Compound	Symmetry	Method	Cell volume per atom [Å^3/atom]	measured
La2NiGaO6	P21/c	r2SCAN+U	11.7	-
tetragonal La4ThAu2Bi	I4/mcm	r2SCAN+rVV10	30.6	-
K2NiF4-type dicalcium silicate	-	PBE0	10.6	Ca2SiO4 (P21/c): volume = 12.32 Å³/atom (diffraction)
In7Te8Cl5	P321	r2SCAN+rVV10	39.0	-
ScIrTe	F-43m	DFT (r2SCAN)	20.9	-
triclinic LiSc2Ti2N5	P-1	hybrid DFT (HSE06)	10.1	-
hexagonal YSi3	P-6m2	DFT (r2SCAN)	20.1	-
SrCaNi2B2N2	P4/nmm	r2SCAN+rVV10	12.3	-
monoclinic GdAg8Cd2AuGe4Te8Se8	C2	r2SCAN+rVV10	28.2	-
SrPbO3	R-3c	DFT (r2SCAN)	14.8	SrPbO3 (Pnma): volume = 14.54 Å³/atom (diffraction)
Lu2Si3O3N4	P-421m	DFT (r2SCAN)	11.5	-
cubic TiNi4Cd	F-43m	DFT (r2SCAN)	12.6	-
trigonal Sr6Cr2Ge3MoO18	P-3m1	DFT (r2SCAN)	11.4	-
CaZn3Al2	Cmmm	DFT (r2SCAN)	17.9	-
WC-type ruthenium monoboride	-	DFT (r2SCAN)	10.1	-
trigonal Ti2Ag3C	P-3m1	DFT (r2SCAN)	15.3	-
monoclinic Mo2Te3	C2/m	rev-vdW-DF2	24.6	-
Ba2Zr2Al7Bi	P-3m1	DFT (PBEsol)	25.5	-
trigonal Li2HfN2	P-3m1	DFT (r2SCAN)	9.9	-
orthorhombic K2ZrSnTe4	Pbcm	r2SCAN+rVV10	34.0	-
tetragonal ordered Hg0.25Cd0.75Te	I-42m	r2SCAN+rVV10	34.7	-
monoclinic CuP15	P2_1/c	HSEsol	21.6	-
rhombohedral Ca4Mg3Zn8Os(CO3)16	R-3	HSEsol	9.8	-
rhombohedral CsNi3Ge4	R-3m	DFT (PBEsol)	19.3	-
orthorhombic La4GaTe3	Cmmm	r2SCAN+rVV10	33.4	-
monoclinic SrGaAlSiO6	P2_1/c	DFT (r2SCAN)	11.3	-
Ni2Pd13	P-1	DFT (r2SCAN)	14.5	-
delafossite copper gallium oxide	-	HSEsol	10.7	volume = 11.32 Å³/atom (diffraction)
monoclinic BaMg3GaAlGe2O10Cl2	P2_1	hybrid DFT (HSE06)	13.8	-
monoclinic Li3TaO4 (lithium orthotantalate)	P2/c	hybrid DFT (HSE06)	9.3	volume = 9.40 Å³/atom (diffraction)
triclinic La2W2O9	-	DFT (r2SCAN)	13.5	volume = 13.37 Å³/atom (293 K, diffraction)
monoclinic PbSe2O5 (lead diselenite)	C2/c	r2SCAN+rVV10	16.6	PbSe2O5 (P21/c): volume = 15.58 Å³/atom (295 K, diffraction)